First-principles data

[PBEsol] monoclinic Mg6SeSTe4 in C2/m (remark: without LO-TO splitting): highest Γ-point phonon frequency = 299 cm-1
[HSE06] monoclinic SrAl2O4: computed smallest valence-to-conduction band gap at the same k-point = 6.024 eV; vs experiment: optical gap = 6.5 eV (onset of fundamental absorption in VUV spectra)
[PET-OMAD-S (machine-learned potential)] orthorhombic ordered Cs0.5Rb0.5Te in Pmc21: G_Hill = 8.26 GPa, aggregate Young's modulus Y (VRH) = 20.62 GPa, Γ-point frequency of the computational cell's topmost phonon branch = 158.9 cm-1, excess enthalpy over a mechanical mixture of Pbam CsTe and Pbam RbTe = 5.892 meV/atom, Poisson's ratio (Voigt–Reuss–Hill average) = 0.248, longitudinal acoustic velocity (polycrystalline average) = 2.251 km/s
[PBEsol] tetragonal Rh3Zn2In in P4/mmm: compression modulus = 192 GPa
[r2SCAN+D4] RbKAuSb in P21/m, on the lattice of RbKAuAs: computed smallest valence-to-conduction band gap at the same k-point = 1.228 eV
[r2SCAN] Hf3NbCN3 in Pm-3m: ΔH_f = -1.62 eV/atom
[PBEsol] rhombohedral Cs3KH4S4 in R3m: average ε_∞ = 2.971, direction-averaged n(0) = 1.724, optical birefringence (extraordinary minus ordinary) = -0.091
[SevenNet-0+D3(BJ) (machine-learned potential)] trigonal ZrP2O6F2 in P-3m1 (remark: without LO-TO splitting): highest Γ-point phonon frequency = 1086 cm-1
[PET-OMat-S (machine-learned potential)] Cu6Zn2N in Fm-3m: longitudinal acoustic velocity (polycrystalline average) = 4.534 km/s, transverse wave speed c_T in a polycrystalline solid = 1.921 km/s, Debye temperature from elastic constants = 282.4 K
[r2SCAN] rhombohedral ordered Hg0.6Zn0.4Se in R3m: ΔH_f = -0.46 eV/atom
[MACE-MPA-0 (machine-learned potential)] trigonal SrRuTeO6 in P312 (remark: without LO-TO splitting): highest Γ-point phonon frequency = 588 cm-1
[HSE06] tetragonal AgHg2AlS4 in I-42m: V/N = 23.6 Å³ per atom
[MACE-MPA-0+D3(BJ) (machine-learned potential)] rhombohedral Cd6SeTe5 in R3: ΔH_f = -0.39 eV/atom
[PET-OMAD-S (machine-learned potential)] tetragonal Nb2MoAu in P4/mmm: compression modulus = 197 GPa
[r2SCAN] monoclinic KTlTeSe4 in Cm, (001) in-plane biaxial strain of +2.4% (remark: doubtful): average ε_∞ = 9.153, direction-averaged n(0) = 3.026
[PBEsol] trigonal Ba3CaFe2O9 in P-3m1: net magnetization = 0.00 Bohr magnetons per atom
[r2SCAN] triclinic InCdBiBr5Cl in P1: ΔH_f = -1.04 eV/atom
[r2SCAN] triclinic Cu3As2O8 in P-1 (remark: not the ground state): lowest q = 0 optical phonon frequency ν_opt (minus sign if imaginary) = 90.96 cm-1
[r2SCAN] tetragonal Sr2ScO3Cl in P4/nmm, +3% uniaxial strain parallel to [110] (remark: without LO-TO splitting): highest Γ-point phonon frequency = 666 cm-1
[PET-MAD-S 1.6 (machine-learned potential)] tetragonal Rb2SrSnTe4 in I-42m: G_Hill = 5.82 GPa, aggregate Young's modulus Y (VRH) = 15.58 GPa, elastic constant C11 = 29.78 GPa, elastic constant C12 = 5.17 GPa, elastic constant C13 = 9.46 GPa, elastic constant C33 = 40.43 GPa
[GFN1-xTB (tight binding)] trigonal ordered ZrS1.5Se0.5 in P3m1 (remark: doubtful: it relaxed to a cell whose proportions differ from the given one's by over 8%): elastic constant C33 = 70.68 GPa, elastic constant C44 = 8.12 GPa, Poisson's ratio (Voigt–Reuss–Hill average) = 0.342
[r2SCAN] rhombohedral Li2NbBiO6 in R-3: electron band mass = 0.63 m₀
[PET-MAD-S 1.6 (machine-learned potential)] hexagonal Hf2InN in P63/mmc, (11-20) in-plane biaxial strain of +1%: lowest q = 0 optical phonon frequency ν_opt (minus sign if imaginary) = 43.63 cm-1
[SevenNet-l3i5 (machine-learned potential)] tetragonal KMg4SbBi2 in P4/mmm: V/N = 31.9 Å³ per atom
[PBEsol] orthorhombic HfTiW in Imma: longitudinal acoustic velocity (polycrystalline average) = 4.112 km/s, transverse wave speed c_T in a polycrystalline solid = 1.713 km/s, Debye temperature from elastic constants = 221.1 K
[r2SCAN] trigonal NaLi2AcP2 in P-3m1, (0001) in-plane biaxial strain of -3% (remark: without LO-TO splitting): highest Γ-point phonon frequency = 409 cm-1
[HSE06] tetragonal CsLiZnS2 in I-4m2: unit cell dimension a = 4.060 Å, length of lattice vector c = 14.19 Å, density = 3.823 g cm⁻³, mean distance to the closest neighbouring atom = 2.656 Å, mean separation ⟨d⟩ between zinc and its 4 closest neighbors = 2.408 Å
[WC] tetragonal VNbWC3 in I4mm, +1% uniaxial strain parallel to [100]: electronic density of states near the Fermi level (within about 0.2 eV) = 0.480 states/eV per atom
[HSE06] tetragonal TaMo2Ga in P4/mmm (remark: without LO-TO splitting): highest Γ-point phonon frequency = 242 cm-1
[PBEsol] rhombohedral CsIrTe2 in R-3m: Debye temperature from elastic constants = 197.5 K
[r2SCAN] cubic ZrFe2Ga in Fm-3m: electronic density of states near the Fermi level (within about 0.2 eV) = 0.839 states/eV per atom, mean magnitude of the group velocity on the Fermi surface = 2.501 10⁵ m/s, spin polarization around the Fermi energy = -49.59 %, maximum spin magnetic moment on a single atom = 2.803 μB
[r2SCAN] YIn2BiSeS3 in Pm (remark: doubtful): ε_s = 39.0